According to r2SCAN meta-GGA, Pd3NiO4 (space group No. 69) has a density of states within about 0.4 eV of the Fermi level of 0.300 states/eV per atom, a shear modulus (Hill average) of 41.90 GPa, a Young's modulus (Hill average) of 117.0 GPa, a highest zone-centre vibration of the computed cell of 629.4 cm⁻¹, an energy of mixing from PdO and NiO in the P42/mmc structure of 13.33 meV/atom and a Poisson's ratio (Hill average) of 0.396.
According to r2SCAN+D3(BJ)-ATM, SrPdO3 (space group C2/m) has a lowest optical phonon at the zone centre (negative if imaginary) of 77.18 cm⁻¹, a mean electronic relative permittivity of 5.511 and a long-wavelength refractive index (mean over directions) of 2.348.
When Y2O3 (Ia-3) is measured, the optical gap is 5.61 eV (polycrystal, Tauc analysis of the UV absorption edge). According to HSE06 hybrid DFT, monoclinic Y2O3 has a theoretical smallest direct gap of 5.823 eV.
According to MACE-MPA-0 (machine-learned potential), Y2HfO3 (space group I4/mmm) has a lowest optical phonon at the zone centre (negative if imaginary) of 19.87 cm⁻¹.
At the r2SCAN meta-GGA level, WSn3SSe7 (space group No. 6) (remark: doubtful: it includes the strain energy of another functional's geometry) shows an energy of formation of -0.32 eV/atom.
According to HSE03, Ta3Se (space group No. 223) has a volume of 17.1 Å³/atom.
According to N12, HgZnCa2As2 (space group No. 8) has a theoretical band gap of 0.50 eV.
According to AM05, CdZnIn4O8 (space group R3m) (remark: doubtful) has a hole mass (harmonic mean over directions) of 1.443 m_e.
At the MACE-MPA-0 (machine-learned potential) level, NiCaSi2 (space group No. 166) shows an elastic constant C44 of 50.36 GPa, a Poisson's ratio (Hill average) of 0.258, a longitudinal speed of sound in a polycrystal of 6.841 km/s, a transverse speed of sound in a polycrystal of 3.908 km/s and an elastic Debye temperature of 499.7 K.
At the r2SCAN meta-GGA level, In2AlP2Sb (space group P3m1) shows a lowest optical phonon at the zone centre (negative if imaginary) of 47.53 cm⁻¹, a mean lattice thermal conductivity at 300 K of 34.47 W/(m K), a lattice thermal conductivity across the c axis at 300 K of 36.89 W/(m K) and a mean lattice thermal conductivity at 300 K with a single isotope of each element of 34.81 W/(m K).
According to HSE06 hybrid DFT, PbMnF6 (space group R-3) has a theoretical band gap of 4.03 eV.
According to HSE06 hybrid DFT, K2RbLiOI2 (space group No. 107) has a volume of 35.4 Å³/atom.
At the r2SCAN meta-GGA level, Zn6HgCdSe8 (space group No. 156) (remark: without LO-TO splitting) shows a top optical phonon of 243 cm-1.
At the DFT (PBEsol) level, HfBa2Se4 (space group No. 139) (remark: doubtful) shows a mean electron mass of 0.19 m_e.
At the r2SCAN meta-GGA level, CdLi2SiS3Te (space group No. 8) shows an energy of formation of -1.00 eV/atom.
According to HSE06 hybrid DFT, Hf3MoZr2C2N4 (space group Amm2) (remark: doubtful: the cell and its end members may not have kept one structure) has an energy of mixing from Hf2ZrCN2 and Mo2ZrCN2 in the I4/mmm structure of -33.73 meV/atom.
At the MACE-MPA-0 (machine-learned potential) level, RbGeH2 (space group No. 5) shows a lowest optical phonon at the zone centre (negative if imaginary) of 38.86 cm⁻¹.
At the DFT (PBEsol) level, Ag2AuY3 (space group No. 164) shows a volume of 22.7 Å³/atom.
According to rev-vdW-DF2, TeS2 (space group No. 5) (biaxial ε_∥ = +2.4%, (100) plane) (remark: doubtful: it relaxed to a cell whose proportions differ from the given one's by over 8%) has a volume of 25.7 Å³/atom.
According to HSE06 hybrid DFT, ZnSnBaSb2 (space group No. 36) (3 GPa) has a density of states within about 0.2 eV of the Fermi level of 0.107 states/eV per atom.
According to LAK, NiY2P (space group No. 38) has a density of states within about 0.2 eV of the Fermi level of 0.664 states/eV per atom and a mean Fermi velocity of 2.693 10⁵ m/s.
According to evGW0@PBEsol, PtTiHfS6 (space group No. 156) has a theoretical band gap of 1.33 eV.
At the SevenNet-0 (machine-learned potential) level, As2O2Se (space group No. 139) shows a shear modulus (Hill average) of 30.06 GPa, a Young's modulus (Hill average) of 81.18 GPa, an elastic constant C11 of 157.2 GPa, an elastic constant C12 of 140.7 GPa, an elastic constant C13 of 33.21 GPa and an elastic constant C33 of 128.7 GPa.
At the HISS level, LiPdAl2 (space group Fm-3m) shows a theoretical band gap of 0.00 eV.
At the r2SCAN meta-GGA level, MgAl2B6 (space group R-3m) shows an energy of formation of -0.14 eV/atom.
According to r2SCAN meta-GGA, monoclinic NbAlO4 (space group No. 12) (remark: without LO-TO splitting) has a top optical phonon of 935 cm-1.
At the DFT (PBEsol) level, SnSiO4 (space group No. 65) shows an energy of formation of -2.13 eV/atom.
At the r2SCAN meta-GGA level, ZrLaN2 (space group No. 166) shows a resistivity from phonons at 300 K (in the basal plane) of 20.03 μΩ cm, a resistivity from phonons at 300 K (along c) of 23.13 μΩ cm, an electron-phonon coupling constant λ of 0.553 and an electrons' mean free path at 300 K of 6.697 nm.
According to MACE-MPA-0 (machine-learned potential), Mg3Pt2In (space group P4/mmm) has a lowest optical phonon at the zone centre (negative if imaginary) of 51.29 cm⁻¹.
According to DFT (PBEsol), WVHf (space group No. 156) has a resistivity times mean free path, ρλ (mean over directions) of 8.251 10⁻¹⁶ Ω m², a resistivity times mean free path, ρλ (in the basal plane) of 9.887 10⁻¹⁶ Ω m², a resistivity times mean free path, ρλ (along c) of 6.199 10⁻¹⁶ Ω m² and a Poisson's ratio (Hill average) of 0.400.
At the DFT (PBEsol) level, Na3Fr2I3Cl2 (space group No. 8) shows a mean distance from I to its 2 nearest neighbours of 3.114 Å and a mean distance from Cl to its 2 nearest neighbours of 2.824 Å.
As measured, unstrained AlP (zincblende, F-43m) has a smallest direct gap of 3.58 eV (300 K). According to DD-r2SCANH, zincblende AlP (space group No. 216) (uniaxially strained by +1% along [110]) has a theoretical smallest direct gap of 4.463 eV.